DFT results

InAl₂PAs₂ in I4̄m2, #119, (100) surface plane, film 6.1 angstroms in thickness | DFT-PBEsol | average nearest-neighbor distance 2.444 Å | film thickness measured between the outermost atomic centers 4.728 Å | shortest nearest-neighbor distance 2.364 Å
SiO2 in P6322 | DFT-HSE06 | calculated max. energy gap near E_F 7.201 eV | calculated E_LUMO − E_HOMO 7.201 eV; vs experiment: SiO2 (quartz, P3121): band gap = 9.0 eV (approximate)
HfPN₃ in Amm2, #38, As_P, 1 in every 6 substituted | DFT-r2SCAN (remark: doubtful) | substitution energy 2.50 eV
Ti3CN2 in P21/m, (100) surface, 5.2 Å film | DFT (LDA) | WF 4.01 eV
L12 PdAu₃, Cᵢ×, calculated in a cell of 32 atoms | DFT-PBE | density of states within about 0.4 eV of the Fermi energy 0.326 states/eV per atom
GaAlPSb in R3m, #160 | DFT-PBE | single-crystal elastic constant C33 126.4 GPa | single-crystal elastic constant C44 31.57 GPa
PbCdSeTe in R3m, #160 | WC (remark: doubtful: it includes the strain energy of another functional's geometry) | ΔH_f -0.38 eV/atom
NaH in Fm3̄m, #225, Al_Na, 1 in every 16 substituted | SCAN (remark: doubtful: it includes the strain energy of another functional's geometry) | substitution energy 2.54 eV
AgCuAu₂Sn₂ in Cmcm, #63 | PET-OMat-S (machine-learned potential) | cell volume per atom 19.9 Å³/atom
HfMoSi in Pnma, #62, (001) surface plane, film 12.3 angstroms in thickness | DFT-PBE | WF 4.26 eV
2H-AlP | DFT-PBE | ΔH_f -0.63 eV/atom; vs experiment: AlP (F-43m): formation enthalpy = -39.8 kcal/mol (298 K)
In₂PAs in P3m1, #156, V_In× (next to 1 As and 3 P), calculated in a cell of 36 atoms | DFT-PBEsol (remark: doubtful: the moment doesn't fit the electron count, so bands are partly filled on this k-mesh) | total magnetic moment per cell 1.325 Bohr magnetons | largest local magnetic moment (spin contribution) 0.081 Bohr magnetons
CaCdZn in Ima2, #46, (010) surface plane, film 8.0 angstroms in thickness | PET-OMAD-S (machine-learned potential) | specific surface energy 0.81 J/m2
GaAlO₃ in R32, #155 | HSEsol | calculated max. energy gap near E_F 5.862 eV | calculated E_LUMO − E_HOMO 5.862 eV; vs experiment: GaAlO3 (alloy, R-3c): band gap = 6.45 eV (film, XPS energy-loss onset)
MgPb₂Br₆ in P3̄1m, #162 | DFT (LDA) | harmonic mean of the directional hole effective masses 0.557 m_0
GaAlP₂ in R3m, #160, (112̄0) surface plane, film 3.9 angstroms in thickness | PBE+D3(BJ) (remark: doubtful: it includes the strain energy of another functional's geometry) | specific surface energy 0.89 J/m2